DFT results

We ran LDA on beta-Ga2O3 and found that its computed band gap is 2.14 eV. Experiment gives Ga2O3 (C2/m) a band gap of 5.0 eV (β).
We ran PET-OMat-S (machine-learned potential) on tetragonal Ti2Ag (I4/mmm, tetragonal) and found that its volume is 17.3 Å³ per atom.
We ran PBE on rhombohedral ordered Sn0.5Ge0.5Se0.5Te0.5 (R3m, rhombohedral) (+1.12% shear strain between [0001] and [1-100]) and found that its computed band gap is 0.38 eV.
When trigonal Cd3Be3SSe5 (P3m1, trigonal) is calculated with HSE06@PBE, the computed band gap is 1.77 eV.
We ran SCAN on monoclinic CrTi2ZrN4 (P2/m, monoclinic) (remark: doubtful: it includes the strain energy of another functional's geometry) and found that its formation energy is -1.55 eV per atom.
We ran rigid-ion Morse (force field) on Ba2ZrTiO6 (P4/mmm) (started as P4/mmm) and found that its volume is 13.9 Å³ per atom.
When orthorhombic AgLiS (Cmcm, orthorhombic) is calculated with PBEsol, the density is 4.407 g/cm³, the mean distance to the nearest neighbour is 2.394 Å, the lattice constant b is 6.495 Å and the lattice constant c is 7.377 Å.
When LiNbO2 (P63/mmc) (+1% biaxial strain in the (0001) plane) is calculated with PBEsol, the mean electronic relative permittivity is 8.770.
When trigonal NbSiC2 (P3m1, trigonal) (-1% biaxial strain in the (0001) plane) is calculated with LAK, the density of states within about 0.2 eV of the Fermi level is 0.333 states/eV per atom.
When trigonal MnBr2 (P-3m1, trigonal) (on the lattice of CoBr2) is calculated with rev-vdW-DF2 (remark: without LO-TO splitting), the highest zone-center phonon frequency is 231 cm⁻¹.
We ran MACE-MPA-0 (machine-learned potential) on ZrMoN2 (P-3m1) and found that its shear modulus (Hill average) is 110.0 GPa, its Young's modulus (Hill average) is 291.2 GPa, its elastic constant C11 is 376.3 GPa, its elastic constant C12 is 178.9 GPa, its elastic constant C13 is 224.7 GPa and its elastic constant C33 is 501.1 GPa.
We ran r2SCAN on WS3 (P6/mmm) (remark: doubtful: it includes the strain energy of another functional's geometry) and found that its formation energy is -0.09 eV per atom.
We ran PBEsol on Ge2SiN4 (I-42d) (-1% biaxial strain in the (001) plane) and found that its volume is 10.6 Å³ per atom.
When RuNiSnSi (Pmn21) (+2.4% biaxial strain in the (100) plane) is calculated with PET-MAD-S 1.6 (machine-learned potential), the energy relative to the unstrained cell is 10.51 meV/atom and the mean in-plane stress, positive in tension is 4.143 GPa.
When monoclinic PtReSe4 (P2/m, monoclinic) is calculated with rev-vdW-DF2, the density of states within about 0.2 eV of the Fermi level is 0.598 states/eV per atom.
We ran r2SCAN on Sr3MnFeO6 (R-3c) and found that its net magnetic moment is 0.64 μB per atom.
We ran PBE on cubic HgY (Pm-3m, cubic) (on the lattice of MgY) and found that its mean distance to the nearest neighbour is 3.292 Å and its mean distance from the Hg site to its 8 nearest neighbours is 3.292 Å.
We ran revPBE on full-Heusler MnRh2Sn and found that its net magnetic moment is 1.20 μB per atom. In the lab, it shows a saturation moment per atom of 0.775 μB (L2_1).
When a sheet of PbO (+3% uniaxial strain in its plane, at right angles to a shortest lattice vector) is calculated with HSE06@PBE, the ionization potential is 5.40 eV.
When In2NAs (I-42d) is calculated with PBEsol, the density is 6.368 g/cm³, the mean distance to the nearest neighbour is 2.293 Å, the lattice constant a is 5.566 Å, the lattice constant c is 10.72 Å and the mean distance from the N site to its 4 nearest neighbours is 2.185 Å.
When hexagonal ordered PdIrGe0.5Si0.5 (P-6m2, hexagonal) is calculated with MACE-MPA-0 (machine-learned potential), the formation energy is -0.18 eV per atom.
We ran PBEsol on tetragonal ordered Ba0.5Sr0.5TiO3 (I4mm, tetragonal) (+1.2% biaxial strain in the (001) plane) (remark: doubtful) and found that its hole mass (harmonic mean over directions) is 1.147 m_e.
When VReS2Te2 (P-6m2) (+3% biaxial strain in the (0001) plane) is calculated with PBE+D3(BJ), the density of states within about 0.2 eV of the Fermi level is 0.660 states/eV per atom, the energy relative to the unstrained cell is 18.18 meV/atom and the mean in-plane stress, positive in tension is 4.482 GPa.
When ideal beta-cristobalite GeO2 (Fd-3m, cubic) (on the lattice of TiO2) is calculated with GLLB-SC, the computed band gap is 2.90 eV. In experiments on unstrained GeO2 (rutile, P42/mnm), the band gap is 4.68 eV.
We ran PBE on orthorhombic Si2CO6 (C222, orthorhombic) (remark: doubtful: it includes the strain energy of another functional's geometry) and found that its formation energy is -1.98 eV per atom.
We ran PBE on trigonal MgSnN2 (P3m1, trigonal) (-3% biaxial strain in the (0001) plane, other dimensions held) and found that its lowest optical phonon at the zone centre (negative if imaginary) is 115.4 cm⁻¹.
When In2GaAlO6 (Cm) (+4.5% biaxial strain in the (001) plane) is calculated with MACE-MPA-0 (machine-learned potential), the volume is 12.7 Å³ per atom.
We ran PBE on cubic PbZrO3 (Pm-3m, cubic) (at 5 GPa) and found that its Poisson's ratio (Hill average) is 0.293, its longitudinal speed of sound in a polycrystal is 6.028 km/s, its transverse speed of sound in a polycrystal is 3.260 km/s and its elastic Debye temperature is 445.5 K.
When trigonal In2AlSb3 (P3m1, trigonal) is calculated with LDA, the elastic constant C33 is 93.62 GPa, the elastic constant C44 is 22.49 GPa, the Poisson's ratio (Hill average) is 0.280, the Vickers hardness (empirical estimate) is 3.834 GPa, the longitudinal speed of sound in a polycrystal is 3.922 km/s and the transverse speed of sound in a polycrystal is 2.169 km/s.
We ran rev-vdW-DF2 on monoclinic MnPS3 (C2/m, monoclinic) (+0.5% biaxial strain in the (001) plane) and found that its largest spin moment on one atom is 4.165 μB, its energy relative to the unstrained cell is 0.328 meV/atom and its mean in-plane stress, positive in tension is 0.642 GPa. In experiments on unstrained MnPS3 (monoclinic layered, antiferromagnetic, C2/m), the ordered moment is 4.43 μB (for Mn, neutron powder diffraction).
When tetragonal Fe2CoPd (P4/mmm, tetragonal) (-4.5% biaxial strain in the (001) plane) is calculated with PBE, the lattice constant a is 2.624 Å, the lattice constant c is 7.186 Å, the density is 9.301 g/cm³, the mean distance to the nearest neighbour is 2.508 Å, the shortest distance from Co to its first shell of neighbours is 2.469 Å and the longest distance from Co to its first shell of neighbours is 2.624 Å.
When rutile TiO2 (-0.75% biaxial strain in the (001) plane) is calculated with r2SCAN (remark: without LO-TO splitting), the highest zone-center phonon frequency is 825 cm⁻¹. Experimentally, unstrained TiO2 (rutile, P42/mnm) has a highest zone-centre phonon of 826 cm⁻¹ (B2g, highest Raman-active mode).